Crystal	Space group	experiment	Method	Remark	Result
orthorhombic B1 Ga1 O4 Sn1	Pnma	-	DFT-r2SCAN	-	volume 12 Å³ per atom
PbInCl3	R3c	-	DFT-r2SCAN	-	density-of-states mass of the electrons 4.576 mₑ; electron mass in the lightest direction 1.276 mₑ; electron mass in the heaviest direction 1.317 mₑ; electrons' distance to the next band at their edge 0.23 eV; density-of-states mass of the holes 2.927 mₑ; hole mass in the lightest direction 1.225 mₑ
tetragonal Al1 H5 Rb2	P4/mmm	-	DFT-r2SCAN	-	volume 17 Å³ per atom
LiNi2Al4	I41/amd	-	DFT-r2SCAN	-	resistivity at 300 K 7 μΩ cm
rock-salt tin monoarsenide	Fm-3m	superconducting temperature = 3.6 K (roughly, from the resistivity, on a crystal)	isotropic Eliashberg theory in PBEsol	-	superconducting temperature by isotropic Eliashberg theory 0.7 K
hexagonal BiCl₃ (bismuth(III) chloride)	P6₃/m	-	DFT (LDA)	-	depth of absorption at 30.4 nm by TDDFT 64.1 nm; depth of absorption at 58.4 nm by TDDFT 13.7 nm; reflectance at 30.4 nm by TDDFT 0.18 %; reflectance at 58.4 nm by TDDFT 6.6 %; depth of absorption at 30.4 nm over that at 58.4 nm 4.7
tetragonal B2 O9 Si2 Zn2	P-4	-	DFT-HSE06	-	computed least direct gap 5.49 eV
rhombohedral Cl12 Cs3 Ge3 Sb1	R3m	-	r2SCAN, of the electrons alone, at long wavelengths	-	birefringence 0.078; refractive index 1.970
rhombohedral Cs1 Se2 Sm1	R-3m	-	DFT-HSE06	4f levels left out	computed band gap 2.5 eV
monoclinic F24 Ge2 Sn4 Ti3	C2	-	DFT-HSE06	-	computed least direct gap 4.12 eV
cubic Au1 Be2 Cu1	Fm-3m	-	isotropic Eliashberg theory in PBEsol	-	superconducting temperature by isotropic Eliashberg theory 0.9 K
monoclinic Nb2 Se3	P2₁/m	-	r2SCAN+rVV10, from the optical spectrum	-	plasma energy of the free electrons 1.80 eV
HoAs	Fm-3m	-	PBEsol, Reuss's bound at 300 K	-	Reuss bulk modulus at 300 K by PBEsol 82.6 GPa
D03 Cu₃Al	-	-	DFT-r2SCAN	-	volume 12 Å³ per atom
monoclinic Al1 Li1 O3 Zn1	C2/m	-	DFT-HSE06	-	net moment 0.0 μB per atom
ThCr2Si2-type SrPd2Sb2	I4/mmm	band gap = 0 eV (ThCr2Si2 type, a metal, no gap)	DFT-r2SCAN	-	computed band gap 0.0 eV
rhombohedral Br2 Mg2 Po1	R-3m	-	HSE06+D3	-	computed least direct gap 1.74 eV; density 5.25 g/cm³
cubic Ga3 U1	Pm-3m	volume = 19.16 Å³/atom (diffraction)	DFT-r2SCAN	-	volume 19 Å³ per atom
hexagonal Cl6 Er1 Pm1	P-6	-	DFT-PBEsol	-	rise of pressure for each kelvin at fixed volume and 300 K by PBEsol 2.32 MPa/K; adiabatic warming under pressure at 300 K by PBEsol 11.0 K/GPa
tetragonal Bi1 Hf1 Hg1	P4/nmm	-	isotropic Eliashberg theory in PBEsol	-	superconducting temperature by isotropic Eliashberg theory 0.0 K
tetragonal In1 Pd5 Si1	P4/mmm	-	DFT-r2SCAN	-	volume 16 Å³ per atom
rhombohedral SnNb₂O₆ (tin niobate)	R3	-	r2SCAN with independent particles and HSE06's gap	-	electronic permittivity by independent particles 5.23; Abbe number 18.0; absorption coefficient at 589 nm 0.00 per μm
ZnCN2	P3121	ZnCN2 (I-42d): band gap = 4.32 eV (indirect gap)	DFT-HSE06	-	computed band gap 4.6 eV
tetragonal Sb1 Sc2	P4/nmm	volume = 23.09 Å³/atom (293 K, diffraction)	DFT-r2SCAN	-	volume 23 Å³ per atom